We ran SevenNet-l3i5 (machine-learned potential) on SnGe₂Se₂Te [No. 164] and found that its shear modulus (Hill average) is 29.46 GPa, its Young's modulus (Hill average) is 74.09 GPa, its elastic constant C11 is 87.29 GPa, its elastic constant C12 is 26.46 GPa, its elastic constant C13 is 38.65 GPa and its elastic constant C33 is 76.24 GPa.
When zinc-blende aluminium arsenide [No. 216] is calculated with SevenNet-0 (machine-learned potential), the volume is 23.5 Å³ per atom. In the lab, it shows a volume of 22.67 Å³/atom (diffraction).
When Na6S2O8FCl [Fm-3m] is calculated with DFT-PBEsol, the lattice constant a is 10.08 Å, the density is 2.497 g/cm³ and the mean distance to the nearest neighbour is 1.858 Å. As measured, it has a = 10.1 Å (sulfohalite, powder X-ray diffraction) and a density of 2.5 g/cm³ (sulphohalite).
When PdNiGe₂ [No. 31] ([001] axis strained uniaxially by +1%) is calculated with DFT-PBE, the density of states within about 0.2 eV of the Fermi level is 0.318 states/eV per atom.